Computed values

formula & space group & case & method & remark & result & measured \\
\hline
trigonal RhSrRbF6 & P312 & - & HISS & - & theoretical smallest direct gap 5.874 eV; shear modulus (Hill average) 19.88 GPa; Young's modulus (Hill average) 53.04 GPa; elastic constant C11 87.27 GPa; elastic constant C12 52.69 GPa; elastic constant C13 40.50 GPa & - \\
2H-WS2 & P63/mmc & at 4.5 GPa & mBEEF & - & theoretical smallest direct gap 1.884 eV & WS2 (P63/mmc) at ambient pressure: smallest direct gap = 1.98 eV (300 K, A exciton transition energy, exciton binding not added) \\
orthorhombic HfPb2OS3 & Immm & in the Ba2HfOS3 lattice & DD-r²SCANH & - & theoretical smallest direct gap 2.130 eV & - \\
orthorhombic ordered Mg0.5Zn0.5Te & Pmc21 & - & HSE06 & - & theoretical smallest direct gap 2.563 eV & - \\
hexagonal SrRa2Br6 & P-62m & - & HSE06 & - & theoretical smallest direct gap 4.762 eV & - \\
orthorhombic Al3PAs2 & Imm2 & (001) in-plane biaxial strain of +3% & rSCAN & - & theoretical smallest direct gap 2.004 eV & - \\
orthorhombic ordered AlAs0.5Sb0.5 & Pmn21 & at 3 GPa & r2SCAN & - & theoretical smallest direct gap 1.054 eV & - \\
Cs2CdZnF6 & Fm-3m & - & evGW0@r²SCAN & - & theoretical smallest direct gap 7.280 eV & - \\
BaSiP2O8 & C2/m & - & DD-r²SCANH & - & theoretical smallest direct gap 9.656 eV & - \\
Be6S5O & P31m & -0.8% biaxial strain in the (0001) plane & LDA & - & theoretical smallest direct gap 4.008 eV & - \\
Mg3Zn2O5 & R-3m & +1.6% biaxial strain in the (0001) plane, other dimensions held & HSE06 & - & theoretical smallest direct gap 4.487 eV & - \\
tetragonal GaNaFr2Cl5F & I4mm & strained +1.8% in shear between [110] and [001] & TASK & - & theoretical smallest direct gap 4.934 eV & - \\
orthorhombic Cd2BeTe3 & Cmc21 & - & B1WC & - & theoretical smallest direct gap 2.249 eV & - \\
tetragonal AlIn2P2As & I-4m2 & (001) in-plane biaxial strain of -0.8% & r2SCAN & - & theoretical smallest direct gap 1.381 eV & - \\
tetragonal ordered MgS0.5Te0.5 & I-42d & - & r2SCAN & - & theoretical smallest direct gap 3.118 eV & - \\
trigonal Zn3Cd2SnTe6 & P3m1 & - & GLLB-SC & - & theoretical smallest direct gap 1.630 eV & - \\
orthorhombic KNO3 & Pmmn & - & HSE06 & - & theoretical smallest direct gap 5.372 eV & - \\
cubic GeF4 & I-43m & - & SOGGA & - & theoretical smallest direct gap 6.046 eV & - \\
orthorhombic ordered Mg0.75Zn0.25O & Imm2 & at 8 GPa & PBEsol & - & theoretical smallest direct gap 2.911 eV & - \\
rhombohedral NbLi3Se3Te & R3m & - & WC & - & theoretical smallest direct gap 2.288 eV & - \\
monoclinic Hg3SnMg2Se3Te3 & Cm & - & HISS & - & theoretical smallest direct gap 1.566 eV; hole mass (harmonic mean over directions) 0.508 m_e & - \\
rhombohedral ordered Cd0.6Zn0.4Te & R3m & - & PBEsol0 & - & theoretical smallest direct gap 2.106 eV & Cd0.6Zn0.4Te (alloy, F-43m): band gap = 1.84 eV (film, 4.5 K, exciton photoluminescence plus binding energy) \\
ZnAlAsSe & R3m & -1% biaxial strain in the (0001) plane & evGW0@PBEsol & - & theoretical smallest direct gap 2.566 eV & - \\
AlGa2PAs2 & I-4m2 & +3% uniaxial strain along [100] & HSE06 & - & theoretical smallest direct gap 1.936 eV & - \\
monoclinic ordered ZnSe0.6S0.2Te0.2 & Cm & - & GLLB-SC & - & theoretical smallest direct gap 1.747 eV & - \\
NaGaS2 & P-3m1 & on the lattice of NaAlS2 & RS-DDH & - & theoretical smallest direct gap 3.127 eV & - \\
trigonal Cd2PbSrO2S2 & P3m1 & - & HSE03 & - & theoretical smallest direct gap 2.689 eV & - \\
KNbO3 & Amm2 & - & DD-RSH-CAM & - & theoretical smallest direct gap 5.426 eV & - \\
trigonal AuI & P-3m1 & - & RS-DDH & - & theoretical smallest direct gap 1.409 eV & - \\
orthorhombic Zn2SnMg2Te5 & Imm2 & - & r²SCAN+SOC & - & theoretical smallest direct gap 1.584 eV & - \\
MgCdZnS3 & R3m & +2% uniaxial strain along [11-20], other dimensions held & HSE12s & - & theoretical smallest direct gap 2.897 eV & - \\
hexagonal MoTiW2Te8 & P-6m2 & - & HISS & doubtful & theoretical smallest direct gap 1.003 eV & - \\